{"compound": "monoclinic Cu₂Sc₂S₃Te", "space_group": "C2", "method": "vdW-DF3-opt2", "V/N [A^3/atom]": 19}
{"compound": "rhombohedral TiNbP₂", "space_group": "R3m", "method": "DFT-r2SCAN", "V/N [A^3/atom]": 16}
{"compound": "tetragonal YScNb₂Ge₂", "space_group": "P4mm", "method": "DFT-r2SCAN", "V/N [A^3/atom]": 20}
{"compound": "tetragonal Sc₄TiO₄", "space_group": "I4/m", "method": "DFT-PBEsol", "V/N [A^3/atom]": 12}
{"compound": "V3C", "space_group": "Cmcm", "method": "vdW-DF2", "V/N [A^3/atom]": 11}
{"compound": "Nb3Pd", "space_group": "Pm-3n", "method": "DFT-r2SCAN", "V/N [A^3/atom]": 17}
{"compound": "rhombohedral Pb₃MgSe₂Te₂", "space_group": "R3m", "system": "ε_biax = +2% in the (101̄0) plane", "method": "GFN1-xTB (tight binding)", "V/N [A^3/atom]": 27}
{"compound": "monoclinic CuGaSeS", "space_group": "Cc", "method": "DFT-HSE06", "V/N [A^3/atom]": 20}
{"compound": "tetragonal KS₈", "space_group": "I4̄m2", "method": "MACE-MPA-0 (machine-learned potential)", "V/N [A^3/atom]": 33}
{"compound": "tetragonal Ti₂Ag", "space_group": "I4/mmm", "system": "uniaxially strained by +1% along [100]", "method": "DFT-r2SCAN", "V/N [A^3/atom]": 17}
{"compound": "monoclinic CdZn₃Hg₂S₅Se", "space_group": "Cm", "system": "ε_biax = +3.6% in the (001) plane", "method": "DFT-HSE06", "V/N [A^3/atom]": 24}
{"compound": "trigonal Zn₂STe", "space_group": "P3m1", "method": "DFT-PBEsol", "V/N [A^3/atom]": 23}
{"compound": "rhombohedral SnSe₂", "space_group": "R3̄m", "method": "r²SCAN+rVV10", "V/N [A^3/atom]": 27, "expt.": "SnSe2 (P-3m1): volume 25.64 Å³/atom (diffraction)"}
{"compound": "tetragonal CsRbCa₂AsSb", "space_group": "P4mm", "method": "DFT-r2SCAN", "V/N [A^3/atom]": 39}
{"compound": "monoclinic LiAuO₂", "space_group": "C2/m", "method": "DFT-PBEsol", "V/N [A^3/atom]": 11}
{"compound": "monoclinic C₂H₂O₄", "space_group": "P2₁/c", "system": "under 3 GPa pressure", "method": "rVV10", "V/N [A^3/atom]": 8, "expt.": "C2H2O4 (P21/c) at ambient pressure: volume 9.81 Å³/atom (298 K, diffraction)"}
{"compound": "M'-YTaO4", "space_group": "P2/c", "method": "DFT-r2SCAN", "V/N [A^3/atom]": 12, "expt.": "volume 12.25 Å³/atom (diffraction)"}
{"compound": "TiSnSe4", "space_group": "C2/m", "system": "-1.2% biaxial strain in the (100) plane", "method": "HSE06+D3(BJ)", "V/N [A^3/atom]": 23}
{"compound": "rhombohedral Ga₃AlAs₃Sb", "space_group": "R3m", "method": "DFT (LDA)", "V/N [A^3/atom]": 24}
{"compound": "CuAu-ordered GaAlN₂", "system": "under 10 GPa pressure", "method": "r²SCAN+D3(BJ)", "V/N [A^3/atom]": 10}
{"compound": "tetragonal LuSbS", "space_group": "I4/mmm", "method": "MACE-MPA-0 (machine-learned potential)", "V/N [A^3/atom]": 23}
{"compound": "tetragonal Pd₄Pt₄Ag", "space_group": "I4/mmm", "method": "DFT-PBEsol", "V/N [A^3/atom]": 15}
{"compound": "ZnCdHfO4", "space_group": "Amm2", "method": "DFT-PBEsol", "V/N [A^3/atom]": 13}
{"compound": "Ta10AgAu", "space_group": "C2/m", "method": "MACE-MPA-0 (machine-learned potential)", "V/N [A^3/atom]": 18}
{"compound": "In2Al2SbAs3", "space_group": "P-4m2", "system": "+1.5% uniaxial strain along [001]", "method": "r²SCAN+SOC", "V/N [A^3/atom]": 27}
{"compound": "Zr6Ga2FeN3", "space_group": "C2/m", "method": "MACE-MPA-0 (machine-learned potential)", "V/N [A^3/atom]": 16}
{"compound": "rhombohedral BaB₂SnO₆", "space_group": "R3̄", "method": "r²SCAN+SOC", "V/N [A^3/atom]": 13}
{"compound": "BaGa4Al3", "space_group": "P4/mmm", "method": "SG4", "V/N [A^3/atom]": 21}
{"compound": "InAlPSb", "space_group": "Pmm2", "system": "-1% biaxial strain in the (001) plane", "method": "DFT (LDA)", "V/N [A^3/atom]": 26}
{"compound": "CaMg2AsP", "space_group": "P-3m1", "system": "2 + 2 superlattice", "method": "PET-MAD-S 1.6 (machine-learned potential)", "V/N [A^3/atom]": 22}
{"compound": "Gd3C", "space_group": "Immm", "method": "DFT-r2SCAN", "V/N [A^3/atom]": 27}
{"compound": "laitakarite (Bi4Se3)", "space_group": "R-3m", "system": "-3% uniaxial strain along [1-100]", "method": "r²SCAN+D3(BJ)", "V/N [A^3/atom]": 30, "expt.": "unstrained Bi4Se3 (R-3m): volume 30.08 Å³/atom (diffraction)"}